According to r2SCAN+rVV10, monoclinic BiNiO2F (space group Cm, no. 8) has a bulk modulus K of 101 GPa.

According to r2SCAN meta-GGA, trigonal titanium chromium aluminum nitride Ti11CrAl6N6 (space group P31m, no. 157) has a bulk modulus K of 162 GPa.

At the r2SCAN meta-GGA level, tetragonal yttrium manganese aluminum germanide YMn2AlGe (space group I4mm, no. 107) shows a bulk modulus K of 80 GPa.

According to r2SCAN meta-GGA, hexagonal zirconium nickel aluminum silicide Zr9Ni9Al2Si7 (space group P-6m2, no. 187) has a bulk modulus K of 162 GPa.

According to r2SCAN+U, triclinic magnesium tin vanadium oxide MgSn2VO6 (space group P-1, no. 2) has a bulk modulus K of 53 GPa.

At the r2SCAN+U level, monoclinic cobalt vanadium oxide Co2VO5 (space group C2/c, no. 15) shows a bulk modulus K of 128 GPa.

At the r2SCAN meta-GGA level, CrB-type YCo shows a bulk modulus K of 70 GPa.

According to r2SCAN+rVV10, tetragonal copper zinc telluride Cu3ZnTe4 (space group I-42m, no. 121) has a bulk modulus K of 62 GPa.

According to r2SCAN+rVV10, cubic ReTeS (space group F-43m, no. 216) has a bulk modulus K of 86 GPa.

According to r2SCAN meta-GGA, NaCl-type LaBi has a bulk modulus K of 51 GPa. In the lab, it shows a bulk modulus of 52 GPa (rock salt (B1), powder, high-pressure synchrotron XRD).

At the r2SCAN meta-GGA level, tetragonal Sr-Sc-Pd compound SrSc4Pd5 (space group P4/mmm, no. 123) shows a bulk modulus K of 96 GPa.

At the r2SCAN meta-GGA level, orthorhombic Ba6AuScHf4O18 (space group Immm, no. 71) shows a bulk modulus K of 158 GPa.

According to r2SCAN meta-GGA, CrAl4C4 (space group P63/mmc) has a bulk modulus K of 170 GPa.

According to r2SCAN meta-GGA, BeCo2O4 (space group Fd-3m) has a bulk modulus K of 247 GPa.

At the r2SCAN meta-GGA level, MnAl3N4 (space group P-4m2) shows a bulk modulus K of 196 GPa.

At the r2SCAN+rVV10 level, tetragonal magnesium mercury cadmium telluride Mg2HgCdTe4 (space group I-4, no. 82) shows a bulk modulus K of 40 GPa.

According to r2SCAN meta-GGA, TiMo2Fe (space group F-43m) has a bulk modulus K of 192 GPa.

At the r2SCAN+rVV10 level, orthorhombic lanthanum magnesium gallium telluride LaMgGaTe4 (space group Ama2, no. 40) shows a bulk modulus K of 38 GPa.

At the r2SCAN meta-GGA level, tetragonal hafnium technetium antimonide HfTcSb (space group I4/mmm, no. 139) shows a bulk modulus K of 125 GPa.

According to r2SCAN meta-GGA, monoclinic titanium vanadium oxide Ti3VO5 (space group Cm, no. 8) has a bulk modulus K of 193 GPa.

According to r2SCAN+rVV10, tetragonal thallium bismuth telluride Tl9BiTe6 (space group I4/m, no. 87) has a bulk modulus K of 30 GPa.

According to r2SCAN meta-GGA, tetragonal tantalum oxide Ta2O3 (space group P4/m, no. 83) has a bulk modulus K of 237 GPa.

According to r2SCAN meta-GGA, tetragonal Ni5CuSbSe2 (space group I-4m2, no. 119) has a bulk modulus K of 116 GPa.

According to r2SCAN meta-GGA, Tm3ScS6 (space group C2/m) has a bulk modulus K of 57 GPa.

At the r2SCAN meta-GGA level, BaCo2AsP (space group I4mm) shows a bulk modulus K of 83 GPa.

According to r2SCAN+U, monoclinic scandium chromium molybdenum nitride Sc2CrMoN4 (space group Cc, no. 9) has a bulk modulus K of 229 GPa.

At the r2SCAN meta-GGA level, KCN (space group Pmmn) shows a bulk modulus K of 18 GPa. In the lab, KCN (cubic, Fm-3m) shows a bulk modulus of 14.3 GPa (single crystal, 298 K, derived from single-crystal elastic constants).

At the r2SCAN+U level, orthorhombic Fe2O(AsO4) (space group Pnma, no. 62) shows a bulk modulus K of 112 GPa.

According to r2SCAN meta-GGA, trigonal Tl3Ba3HfIrTa4O18 (space group P-3m1, no. 164) has a bulk modulus K of 190 GPa.

According to r2SCAN meta-GGA, orthorhombic zirconium nitride Zr3N4 (space group Cmcm, no. 63) has a bulk modulus K of 234 GPa. In the lab, Zr3N4 (cubic (c-Zr3N4), I-43d) shows a bulk modulus of 219 GPa.

At the r2SCAN+U level, tetragonal titanium oxide Ti4O5 (space group I4/m, no. 87) shows a bulk modulus K of 180 GPa.

At the r2SCAN meta-GGA level, trigonal Ag7Mg7Fe3AlO3F27 (space group P3, no. 143) shows a bulk modulus K of 95 GPa.